chalcopyrite AgAlSe2 (I-42d) / PBEsol / average volume per atom 24.1 Å^3/atom; vs experimental value: volume 23.83 Å³/atom (diffraction)
HfTi2Au (P4/mmm) / MS-B86bl / calculated band-gap energy 0.00 eV
Zn2Cd2Se2TeS (P1) / PET-OMat-S+D3(BJ) (machine-learned potential) / E_form -0.57 eV atom⁻¹
K2MgCdSb2 (P-4m2) / rMGGAC (remark: doubtful) / directional harmonic mean hole mass ⟨1/m_h*⟩⁻¹ 0.396 m_0
indium(I) tetrafluoroborate (I-42m) / HSE06 / calculated band-gap energy 5.51 eV
Cs2SrCdCl6 (Fm-3m) / HSE06 / calculated minimum direct band gap 5.627 eV
Cs2Sr2PBi (P4mm), biaxially strained by +3% in the (100) plane / PBEsol / average volume per atom 44.7 Å^3/atom
AsP3Te6 (Pm) / r2SCAN+D3(BJ) (remark: doubtful: the cell and its end members may not have kept one structure) / ΔH_mix relative to As2Te3 (R-3m) and P2Te3 (R-3m) -4.855 meV per atom